Computed values

We ran LDA on rock-salt ScAs (Fm$\bar{3}$m) (under biaxial strain of -2% in the (001) plane) and found that its density of states within about 0.2 eV of the Fermi level is 0.138 states/eV per atom, its energy relative to the unstrained cell is 13.41 meV/atom and its mean in-plane stress, positive in tension is -5.757 GPa.
We ran PBE+D3(BJ) on HfSiTe (P4/nmm) (+1.5% uniaxial strain along [110]) and found that its lattice constant a is 3.671 Å, its lattice constant c is 9.308 Å, its density is 8.848 g/cm³, its mean distance to the nearest neighbour is 2.745 Å, its shortest distance from Te to its first shell of neighbours is 2.884 Å and its longest distance from Te to its first shell of neighbours is 2.914 Å. Experimentally, unstrained HfSiTe (P4/nmm) has a = 3.67, c = 9.73 Å (diffraction) and a density of 8.47 g/cm³ (calculated from lattice parameters).
We ran r²SCAN on ScGaGeSiO$_{7}$ (P1) (-3% equibiaxial strain in (001), other strain components zero) and found that its electron effective mass is 0.52 electron masses.
We ran PET-MAD-S 1.6+D3(BJ) (machine-learned potential) on half-Heusler HfPtGe (F-43m) (remark: without LO-TO splitting) and found that its highest zone-center phonon is 194 cm⁻¹.
We ran PBEsol on MoSiC$_{2}$ (P$\bar{4}$m2) and found that its volume is 11.6 Å³ per atom.
When SrSi$_{2}$ (P$\bar{3}$m1) is calculated with PBEsol, the formation energy is -0.41 eV per atom. When SrSi2 (I41/amd) is measured, the formation enthalpy is -120.9 kJ/mol (298 K, Knudsen effusion mass spectrometry and weight loss).
When WMoS$_{2}$Se$_{2}$ (P$\bar{6}$m2) (under biaxial strain of +1% in the (0001) plane) is calculated with PBE+D3(BJ) (remark: doubtful), the static dielectric constant is 13.6.
When Ag$_{2}$CdGeO$_{4}$ (P$\bar{3}$m1) is calculated with SevenNet-l3i5 (machine-learned potential) (remark: doubtful: it includes the strain energy of another functional's geometry), the formation energy is -0.62 eV per atom.
We ran PBEsol on PdNi (P$\bar{3}$m1) and found that its magnetic moment is 0.51 μB per atom.
We ran PBEsol on Sr$_{2}$MnCoO$_{6}$ (P4/mmm) and found that its density of states within about 0.2 eV of the Fermi level is 0.591 states/eV per atom, its spin polarisation near the Fermi level is 13.52 % and its largest spin moment on one atom is 2.435 μB.
When Al$_{7}$P$_{3}$As$_{4}$ (C2) (+2% equibiaxial strain in (001), other strain components zero) is calculated with SevenNet-l3i5 (machine-learned potential), the energy relative to the unstrained cell is 9.221 meV/atom and the mean in-plane stress, positive in tension is 3.166 GPa.
When NaSnSb (P6$_{3}$mc) is calculated with PBE, the shear modulus (Hill average) is 11.64 GPa, the Young's modulus (Hill average) is 29.65 GPa, the elastic constant C11 is 46.62 GPa, the elastic constant C12 is 13.97 GPa, the elastic constant C13 is 15.59 GPa and the elastic constant C33 is 23.55 GPa.